Computed values

AuSrP in P63/mmc, No. 194 (lattice fixed to that of SrAuAs) was studied in DFT-PBEsol (remark: without LO-TO splitting), where its highest optical phonon frequency at Γ equals 168 1/cm.
ZnAuZr in I4mm, No. 107 was studied in SevenNet-0 (machine-learned potential) (remark: doubtful: it relaxed to a cell whose proportions differ from the given one's by over 8%), where its lowest zone-centre optic mode frequency (negative when imaginary) equals 98.62 1/cm.
Within MACE-MPA-0 (machine-learned potential), CaCd3O4 in Pmmm is found to have a bulk elastic modulus of 112 GPa.
Within rMS-RPBEl, HgO (mercury(II) oxide) in P3221, No. 154 ([0001] axis strained uniaxially by +0.8%) is found to have a calculated minimum direct band gap of 1.829 eV.
Within DFT-PBEsol, NbSr2O4 in I4/mmm, No. 139 ([110] axis strained uniaxially by +2%) is found to have a lowest zone-centre optic mode frequency (negative when imaginary) of 73.58 1/cm.
MoHfS3Te in P3m1, No. 156 (under 0.5 GPa pressure) was studied in rVV10, where its cell volume per atom equals 21.7 Å3/atom.
SrBr2 in Pnma was studied in DFT-HSE06, where its unit-cell edge length a equals 11.43 angstrom, its unit cell dimension b equals 4.787 angstrom, its c equals 7.829 angstrom, its density equals 3.836 g/cc, its average nearest-neighbour interatomic distance equals 3.108 angstrom and its Br–neighbour distance averaged over the 3 closest atoms equals 3.126 angstrom. Measurements on it find a = 11.42, b = 4.3, c = 9.2 Å (diffraction, on the paper's own axes). Measurements on SrBr2 (tetragonal, P4/n) find a density of 4.216 g/cm³ (298 K).
Within HSE12, AlInCuLiTe4 in I-4, No. 82 is found to have a hole conductivity effective mass (directional harmonic mean) of 0.506 m_0, a Hill-averaged shear modulus G_H of 18.04 GPa, an E_Hill of 46.74 GPa, a stiffness matrix element C11 of 52.60 GPa, a stiffness matrix element C12 of 28.94 GPa and a stiffness matrix element C13 of 30.81 GPa.
Al3BN2Sb2 in Cm was studied in DFT-HSE06 (remark: without LO-TO splitting), where its highest optical phonon frequency at Γ equals 814 1/cm.
Within M08-HX, ordered LiIn0.5Al0.5Se0.5S1.5 in P1, No. 1 is found to have a calculated bandgap energy of 5.96 eV.
Within TASK, LuAs2P in Pm is found to have a D(E) averaged from about 0.2 eV below to about 0.2 eV above E_F of 0.026 states/eV per atom.
Within PET-OMAD-S (machine-learned potential), In3Ni3Rh3ScY2 in Imm2, No. 44 (ε_biax = +1% in the (010) plane, all other strains zero) (remark: without LO-TO splitting) is found to have a highest optical phonon frequency at Γ of 228 1/cm.
Within MGGAC, HfLi2I6 in P-31m, No. 162 (remark: doubtful) is found to have a hole conductivity effective mass (directional harmonic mean) of 0.806 m_0.
K2RbCl3 in P-3m1, No. 164 was studied in DFT-r2SCAN (remark: without LO-TO splitting), where its highest optical phonon frequency at Γ equals 182 1/cm.
Li2RbSb in Fm-3m, No. 225 was studied in DFT-r2SCAN, where its calculated bandgap energy equals 1.61 eV.
IrBaGeO6 in P312, No. 149 was studied in DFT-HSE06 (remark: not the ground state), where its lowest zone-centre optic mode frequency (negative when imaginary) equals 86.52 1/cm.
IrAgNiCo in Pmm2, No. 25 was studied in r²SCAN+SOC, where its D(E) averaged from about 0.2 eV below to about 0.2 eV above E_F equals 0.902 states/eV per atom, its max. atomic spin moment m_s equals 2.096 μ_B and its maximum on-site orbital magnetic moment (absolute value) equals 0.109 μ_B.
Within DFT-r2SCAN, RhCuTe4 in P2/m is found to have a cell volume per atom of 25.7 Å3/atom.
Within PET-OMat-S (machine-learned potential), PbHg3TeSe3 in Cm is found to have a Hill-averaged shear modulus G_H of 6.97 GPa, an E_Hill of 19.00 GPa, an isotropic Poisson ratio (VRH) of 0.362, an isotropic aggregate V_P of 2.128 km s⁻¹, a speed of sound (shear waves, polycrystal) of 0.989 km s⁻¹ and a Debye temperature (elastic) of 102.2 K.
Ga2CaSiN4 in I-42m, No. 121 (under 3 GPa pressure) was studied in r²SCAN+D3(BJ), where its static k value equals 11.1.
Fe3MoSi2 in P4/mmm, No. 123 (+1.6% strain along the [001] axis, no transverse cell relaxation) was studied in DFT-HSE06, where its lowest zone-centre optic mode frequency (negative when imaginary) equals 142.0 1/cm.
Within PET-MAD-S 1.6+D3(BJ) (machine-learned potential), ZnTe (zinc telluride) in R-3m, No. 166 is found to have a direction-averaged lattice contribution to the thermal conductivity at room temperature of 5.134 W m-1 K-1, a lattice thermal conductivity perpendicular to the c axis at room temperature of 7.016 W m-1 K-1, a κ_ph ∥ c at room temperature of 1.371 W m-1 K-1 and a mean phonon thermal conductivity κ_ph at room temperature, excluding phonon-isotope scattering of 5.234 W m-1 K-1. Measurements on ZnTe (F-43m) find a thermal conductivity of 18 W/(m K) (300 K). Measurements on ZnTe (cubic, F-43m) find a thermal conductivity of 0.18 W/(cm K) (300 K).
Cu2BaSiSe2Te2 in C2, No. 5 was studied in DFT-PBEsol (remark: without LO-TO splitting), where its highest optical phonon frequency at Γ equals 388 1/cm.
In3Sc6CdMg2 in C2/m, No. 12 ((100) biaxial strain, ε = -1.2%) was studied in DFT-PBEsol, where its D(E) averaged from about 0.4 eV below to about 0.4 eV above E_F equals 0.890 states/eV per atom, its E_strained − E_unstrained equals 1.975 meV atom⁻¹ and its direction-averaged in-plane stress σ_ip (positive for tension) equals -1.367 GPa.